Formula; Symmetry; System; Functional; Remark; V/N [Å³/atom]; expt.
cubic perovskite BaNbO3; #221; -; r2SCAN-L; -; 14; volume 13.18 Å³/atom (diffraction)
IrPtCuGa; F-43m; -; LDA; -; 13; -
Hf2TiSe6; #12; -; r2SCAN+D3(BJ); -; 25; -
Sc3In2Al; #123; -; GGA-PBEsol; -; 21; -
Co8RhPt; #83; -; PET-OMat-S (machine-learned potential); -; 12; -
LaCuGa2Al; #44; -; BEEF-vdW; -; 20; -
Mg2SiSn; I4/mmm; -; HSE06; -; 20; -
Bi2PS; #166; -; GGA-PBEsol; -; 24; -
LaAg2; I4/mmm; -; HSE06; -; 25; -
CsSnCl3; Pnma; -; rev-vdW-DF2; -; 33; CsSnCl3 (Pm-3m): volume 33.35 Å³/atom (diffraction)
Mg3Ni4Pd2Sb3; #44; -; MACE-MPA-0 (machine-learned potential); -; 16; -
Ag2LuGaSe2Te2; #5; -; GGA-PBEsol; -; 29; -
Mo2Pd5Ir; #38; -; AM05; -; 14; -
Ba2EuCaMg2; #139; -; MACE-MPA-0 (machine-learned potential); not the ground state; 42; -
SrCuIn; #12; -; GGA-PBEsol; -; 24; -
Rb2HgSe; #225; -; vdW-DF2; -; 38; -
HfCrC; #156; -; GGA-PBEsol; -; 13; -
Sc4BiSb3; #65; -; GGA-PBEsol; -; 25; -
Ga4AlN5; I-4; -; GGA-PBEsol; -; 11; -
MgAl2O4 spinel; #227; (111)-plane biaxial strain: -1.6%; MS-B86bl; -; 9; unstrained MgAl2O4 (Fd-3m): volume 9.87 Å³/atom (diffraction)
K4ZnSb2; #166; (10-10)-plane biaxial strain: -1%; GGA-PBEsol; -; 41; -
Sn4S2SeTe; C2/m; -; r²SCAN; -; 27; -
Mg3Au4Zn; P4/mmm; -; r²SCAN; -; 17; -
BaMoO4; #11; -; PBE0; -; 18; BaMoO4 (I41/a): volume 16.67 Å³/atom (298 K, diffraction)